Computed values

[BEEF-vdW] ScAgTe2 [P-42_1m, no. 113]: calculated band-gap energy = 0.41 eV
[DFT (PBEsol)] scheelite SmVO4: net spin moment = 0.83 μB per atom
[DFT (PBEsol)] (001)-oriented ordered Mg0.5Hg0.5O surface [C2/c, no. 15], slab thickness = 8.0 Å: E_vac − E_VBM = 5.84 eV
[DFT (PBEsol)] ZrVMoGe2 [Pmc2_1, no. 26]: density of electronic states g(E) within roughly 0.4 eV on either side of the Fermi level = 0.757 states/eV per atom, Hill-averaged shear modulus GH = 93.53 GPa, modulus of elasticity (Hill average) = 238.2 GPa, highest Γ-point phonon frequency of the simulation cell = 309.5 cm⁻¹, mixing enthalpy with respect to P4/mbm V2MoGe2 and P4/mbm Zr2MoGe2 = 62.63 meV per atom, Poisson's ratio (Voigt–Reuss–Hill average) = 0.273
[MS0] CsRbLiCdF6 [F-43m, no. 216]: density of electronic states g(E) within roughly 0.4 eV on either side of the Fermi level = 0.626 states/eV per atom
[hybrid DFT (HSE06)] PbO2 [Pnma, no. 62], tungsten-for-lead substitution (WPb), substituted fraction x = 1/8 (remark: doubtful: the cell isn't fully relaxed): substitution energy E_sub = -5.85 eV
[DFT (r2SCAN)] CuGa2AsTe2 [I-4m2], (100) surface, 10.4 Å film: E_vac − E_CBM = 4.05 eV
[DFT (PBEsol)] ScAuAg [I4mm]: bulk modulus K = 121 GPa
[DFT-LDA] powellite (CaMoO4): calculated band-gap energy = 3.32 eV [experiment: band gap 4.5 eV (tetragonal scheelite, single crystal, optical absorption)]
[DFT (PBEsol)] ScRuPtSn [I-4m2]: frequency of the lowest Γ-point optical mode (negative values denote imaginary frequencies) = 121.0 cm⁻¹
[hybrid DFT (HSE06)] Zr4GeP2 [P2_1/m, no. 11], neutral hydrogen in an interstitial position (H_i), relative to the pure elements, supercell of 28 atoms (remark: doubtful: it includes the strain energy of another functional's geometry): defect formation energy = -0.84 eV
[DFT (r2SCAN)] Nb2CrFe2Ru [C2/m, no. 12] (remark: doubtful: it includes the strain energy of another functional's geometry): formation energy from the elements = 0.03 eV atom⁻¹
[r²SCAN+rVV10] MoPt4Ni3 [C2/m, no. 12], copper-for-nickel substitution (CuNi) (next to 4 Mo and 8 Pt), substituted fraction x = 1/12: density of electronic states g(E) within roughly 0.4 eV on either side of the Fermi level = 0.999 states/eV per atom, spin polarisation of the electronic states near the Fermi level = -27.54 %, M_tot per cell = 12.83 μ_B, highest spin moment of any atom = 1.025 μ_B
[MN15-L] LaH2I [P-3m1, no. 164], yttrium-for-lanthanum substitution (YLa), doped with 25% yttrium: calculated largest energy gap near the Fermi level = 2.377 eV, calculated HOMO-LUMO energy gap ΔEHL = 2.377 eV
[DFT (r2SCAN)] Li2SO4 [Cmcm, no. 63], neutral lithium vacancy defect (VLi) (4-fold site), 42 atoms per supercell (remark: doubtful: the moment doesn't fit the electron count, so bands are partly filled on this k-mesh): M_tot per cell = 0.772 μ_B, highest spin moment of any atom = 0.058 μ_B
[SCAN+rVV10] (10-11)-oriented OsTlO3 surface [R-3, no. 148], slab thickness = 9.0 Å: E_vac − E_VBM = 3.96 eV